First-principles data

When Na (Im-3m) is measured, the C44 is 4.3 GPa and the Poisson's ratio is 0.34. r2SCAN+D3(BJ) gives body-centered cubic elemental sodium a C44 of 6.61 GPa and a ν_VRH of 0.335.
Experimentally, SiC (P63mc) has a C44 of 163 GPa (4H, 300 K). GFN1-xTB (tight binding) predicts that 4H-carborundum has a C44 of 114.0 GPa.
Measurements on W (Im-3m) find a C44 of 160.7 GPa (single crystal, 298 K), a Poisson's ratio of 0.29 (bcc), a longitudinal speed of sound of 5410 m/s, a transverse speed of sound of 2.89 km/s (polycrystal, 295 K) and a Debye temperature of 405 K. WC predicts that W (Im-3m) has a C44 of 148.7 GPa, a ν_VRH of 0.292, an aggregate compressional wave velocity VP of 5.221 km s⁻¹, a vt (polycrystal) of 2.829 km s⁻¹ and a Debye temperature from elastic constants of 374.6 K.
SevenNet-0 (machine-learned potential) predicts that trigonal Zn5HgSe6 (P3m1, No. 156) has a C44 of 15.99 GPa.